HSE06@PBE run on orthorhombic AlGa4P5 in Imm2, -1.2% (001) biaxial strain finished: calculated smallest direct gap = 2.442 eV
AM05 run on rhombohedral NiPt in R-3m, fixed NiCu cell finished: density of states within about 0.2 eV of the Fermi level = 1.392 states/eV per atom, mean Fermi velocity = 3.724 10⁵ m/s, spin polarisation near the Fermi level = -44.12 %, largest spin moment on one atom = 0.548 μB; vs observed: unstrained Ni0.5Pt0.5 (alloy, Fm-3m): ordered moment 0.28 μB (for Ni, magnetic diffuse neutron scattering)